According to DFT-PBEsol, Al₂MnReSi₂ (P-4m2) (remark: not the ground state) has a formation energy of -0.25 eV/atom.

According to CHGNet 0.3.0 (machine-learned potential), NiS (Fm-3m) has a volume of 13.1 Å³/atom. In the lab, NiS (R3m) shows a volume of 14.02 Å³/atom (diffraction).

At the MACE-MPA-0 (machine-learned potential) level, BGaN₂ (P3m1) shows a lowest optical phonon at the zone centre (negative if imaginary) of 238.1 cm⁻¹.

At the DFT-r2SCAN level, CsMnNaO₂ (Cccm) shows a magnetic moment of 0.00 μB/atom.

At the PET-OMat-S (machine-learned potential) level, As₈OsRu₃ (C2/m) shows a shear modulus (Hill average) of 101.4 GPa, a Young's modulus (Hill average) of 249.8 GPa, a Poisson's ratio (Hill average) of 0.233, a longitudinal speed of sound in a polycrystal of 5.759 km/s, a transverse speed of sound in a polycrystal of 3.400 km/s and an elastic Debye temperature of 434.1 K.

According to DFT-r2SCAN, perovskite-type YRh3B (Pm-3m) (+1.5% biaxial strain in the (110) plane) has a density of states within about 0.2 eV of the Fermi level of 0.689 states/eV per atom, an energy relative to the unstrained cell of 6.575 meV/atom and a mean in-plane stress, positive in tension of 4.741 GPa.

According to DFT (LDA), ZrTa3Si4 (Pmm2) has a formation energy of -0.36 eV/atom.

At the HSEsol level, ordered TiGe₀.₅Si₀.₅O₄ (C2/m) shows a theoretical smallest direct gap of 2.644 eV.

According to DFT-PBE, 4H-Ge (P6₃/mmc) (+5.4% [1-100]/[11-20] shear strain) has an energy relative to the unstrained cell of 9.836 meV/atom and a shear stress of 2.411 GPa.

According to PBEsol+D3, a nanosheet of ordered In₀.₅Ga₀.₅S (remark: doubtful) has an electron affinity of 4.25 eV.

According to rev-vdW-DF2+U, Cl₃CsNi (P6₃/mmc) has a largest spin moment on one atom of 1.690 μB. Experiment gives it an ordered moment of 1.04 μB (for Ni, neutron scattering).

At the DFT (LDA) level, CsCl-type AlIr shows a formation energy of -0.97 eV/atom. Experiment gives AlIr (Pm-3m) a formation enthalpy of -185 kJ/mol, or -0.961 eV per atom (give or take 0.018, by direct synthesis calorimetry).

At the PBE+U level, Eu₂InTl₂ (Pbam) shows a lattice constant a of 8.417 Å, a lattice constant b of 8.452 Å and a lattice constant c of 4.699 Å.

At the DFT-r2SCAN level, naquite (FeSi) (-0.8% (001) biaxial strain) (remark: without LO-TO splitting) shows a highest zone-center phonon of 499 cm-1. Experiment gives unstrained FeSi (cubic B20, P213) a highest zone-centre phonon of 436 cm⁻¹ (Raman scattering).

At the DFT-PBEsol level, ordered W₀.₅Mo₀.₅O₃ (Imma) (+1.5% (001) biaxial strain) shows an energy relative to the unstrained cell of 8.138 meV/atom and a mean in-plane stress, positive in tension of 6.499 GPa.

At the SevenNet-l3i5 (machine-learned potential) level, rock-salt HLi shows a volume of 8.0 Å³/atom. As measured, it has a volume of 8.16 Å³/atom (diffraction).

At the HSE06@PBE level, MgPbSeTe (P3m1) shows a theoretical band gap of 1.29 eV.

At the DFT-PBEsol level, YSc2GaN4 (R-3m) shows a bulk modulus of 199 GPa.

At the PET-OMat-S (machine-learned potential) level, InGa6AlN8 (Pm) (+0.5% biaxial strain in the (010) plane) shows a volume of 12.2 Å³/atom.

According to DFT (LDA), CuPt-ordered GaP₀.₅As₀.₅ (R3m) has a volume of 20.9 Å³/atom.

According to DFT-PBEsol, V3Al (Pm-3n) (spins ferromagnetic) (remark: doubtful) has a volume of 13.4 Å³/atom.

According to DFT (LDA), HfN (Fm-3m) (constrained to the NbN lattice) has a density of states within about 0.2 eV of the Fermi level of 0.266 states/eV per atom and a mean Fermi velocity of 12.05 10⁵ m/s.

At the revPBE+D3(BJ)-ATM level, ordered Sc₀.₅In₀.₅N (P3m1) (-2% (0001) biaxial strain) shows an energy relative to the unstrained cell of 8.075 meV/atom and a mean in-plane stress, positive in tension of -4.479 GPa.

According to DFT-r2SCAN, ScInO3 (R-3) has a theoretical band gap of 3.86 eV.

At the DFT-HSE06 level, alpha-cristobalite GeO₂ (P4₁2₁2) (-0.8% (001) biaxial strain) shows a theoretical smallest direct gap of 4.962 eV. Experiment gives unstrained GeO2 (rutile, P42/mnm) a band gap of 4.68 eV (10 K, optical absorption).

According to DFT-PBEsol, P₂Sn₃ (Pn-3m) (remark: doubtful: the k-mesh, or the interpolation on it, may be too coarse) has a density of states within about 0.2 eV of the Fermi level of 0.307 states/eV per atom.

According to r2SCAN+D3(BJ), Se₃W (P4/ncc) (-1.5% (001) biaxial strain) has a lattice constant a of 6.082 Å, a lattice constant c of 12.19 Å, a density of 6.196 g/cm³, a mean distance to the nearest neighbour of 2.337 Å, a shortest distance from W to its first shell of neighbours of 2.239 Å and a longest distance from W to its first shell of neighbours of 2.434 Å.

According to PET-MAD-S 1.6 (machine-learned potential), Cd₂F₆Pb (I4/mmm) (+1.5% (001) biaxial strain) has an energy relative to the unstrained cell of 3.223 meV/atom and a mean in-plane stress, positive in tension of 2.373 GPa.

At the DFT-PBE level, ordered Sn₀.₂₅Ge₀.₅Si₀.₂₅O₂ (Pmmm) ([010] axis strained uniaxially by -1%) shows a hole mass (harmonic mean over directions) of 1.552 m_e, an energy relative to the unstrained cell of 1.331 meV/atom and a uniaxial stress, positive in tension of -3.860 GPa.

At the DFT-PBE level, Ba4Nb2O9 (P-3m1) shows a theoretical smallest direct gap of 3.098 eV.

According to HSE06@PBE, hexagonal Y2O2S (P-3m1) has a theoretical band gap of 4.19 eV. Measurements on it find a band gap of 4.8 eV.

According to DFT (LDA), ordered Ba₀.₅Sr₀.₅HfO₃ (Amm2) (+1% (001) biaxial strain) has an energy relative to the unstrained cell of 2.838 meV/atom and a mean in-plane stress, positive in tension of 3.498 GPa.